First-principles data

rhombohedral Al2GaScN4 [No. 160] | DFT-PBEsol | cell volume per atom: 9 Å³/atom
NbGa3 [I4/mmm], +0.75% biaxial strain in the (001) plane | DFT-PBEsol | cell volume per atom: 16 Å³/atom; vs experiment: unstrained NbGa3 (I4/mmm): volume = 15.65 Å³/atom (293 K, diffraction)
CsCl-type LuHg [Pm-3m] | DFT-PBEsol | cell volume per atom: 23 Å³/atom; vs experiment: volume = 23.46 Å³/atom (diffraction)
trigonal Ga3Pt2 [No. 164], (0001) plane strained biaxially by -0.75% | DFT-r2SCAN | cell volume per atom: 16 Å³/atom; vs experiment: unstrained Ga3Pt2 (P-3m1): volume = 15.95 Å³/atom (diffraction)